{"formula": "CdSn2Se2Te", "sg": "P3m1", "case": "ε_biax = -3% in the (0001) plane", "xc": "DFT-HSE06", "volume [Å3/atom]": 27.1}
{"formula": "rocksalt cadmium(II) oxide", "case": "ε_biax = -1.6% in the (001) plane", "xc": "TM", "volume [Å3/atom]": 12.9, "measured": "unstrained CdO (Fm-3m): volume 12.95 Å³/atom (diffraction)"}
{"formula": "CsKAuCl", "sg": "R3m", "xc": "DFT-r2SCAN", "volume [Å3/atom]": 39.3}
{"formula": "BaPtZn", "sg": "P63/mmc", "xc": "SCAN", "volume [Å3/atom]": 25.7}
{"formula": "Hf2Te", "sg": "I4/mmm", "xc": "TM", "volume [Å3/atom]": 21.1}
{"formula": "RbK2ReO4", "sg": "I-4", "case": "15 GPa", "xc": "DFT-PBEsol", "volume [Å3/atom]": 14.6}
{"formula": "SnC2N4", "sg": "Pn-3m", "xc": "DFT-PBEsol", "volume [Å3/atom]": 27.8}
{"formula": "aluminum orthophosphate (AlPO4)", "sg": "P2_1", "case": "ε_biax = -1.2% in the (001) plane", "xc": "DFT (LDA)", "volume [Å3/atom]": 14.0, "measured": "unstrained AlPO4 (P3121): volume 12.89 Å³/atom (diffraction)"}
{"formula": "V2O2IBr3", "sg": "P1", "xc": "rVV10", "volume [Å3/atom]": 22.7}
{"formula": "ZnHfN2", "sg": "P3m1", "xc": "r2SCAN+rVV10", "volume [Å3/atom]": 12.0}
{"formula": "LaBrI2", "sg": "Cmcm", "case": "ε_biax = +1.5% in the (010) plane", "xc": "r2SCAN+D3(BJ)", "volume [Å3/atom]": 38.1}
{"formula": "Y6AlCr2N3", "sg": "C2/m", "xc": "HSEsol", "remark": "not the ground state", "volume [Å3/atom]": 19.8}
{"formula": "Sr3S2Se", "sg": "P-3m1", "xc": "DFT-r2SCAN", "volume [Å3/atom]": 28.7}
{"formula": "Nb2PtS4Se2", "sg": "P3m1", "xc": "DFT (LDA)", "volume [Å3/atom]": 18.9}
{"formula": "W3Ru", "sg": "Fm-3m", "xc": "PET-OMAD-S (machine-learned potential)", "volume [Å3/atom]": 15.2}
{"formula": "AlInO2", "sg": "I4mm", "case": "+1% uniaxial strain along [110]", "xc": "DFT-PBEsol", "volume [Å3/atom]": 15.1}
{"formula": "Mn2FeGe3", "sg": "Cmmm", "xc": "DFT-PBEsol", "volume [Å3/atom]": 14.3}
{"formula": "low-temperature orthorhombic NaCN", "sg": "Pmmn", "xc": "DFT-r2SCAN", "volume [Å3/atom]": 15.6}
{"formula": "half-Heusler lithium zinc arsenide", "xc": "WC", "volume [Å3/atom]": 17.1}
{"formula": "CrIr3", "sg": "Pm-3m", "case": "ε_biax = -0.75% in the (110) plane", "xc": "DFT (LDA)", "volume [Å3/atom]": 13.2}
{"formula": "LaAlCO", "sg": "P6_3mc", "xc": "DFT-r2SCAN", "volume [Å3/atom]": 15.5}
{"formula": "ordered AlAs0.6Sb0.4", "sg": "R3m", "xc": "DFT-PBEsol", "volume [Å3/atom]": 25.3}
{"formula": "CaGa2B2O7", "sg": "R32", "case": "2 GPa", "xc": "DFT-r2SCAN", "volume [Å3/atom]": 13.5}
{"formula": "zincblende boron monophosphide", "xc": "PET-OMAD-S (machine-learned potential)", "volume [Å3/atom]": 11.5, "measured": "volume 11.68 Å³/atom (diffraction)"}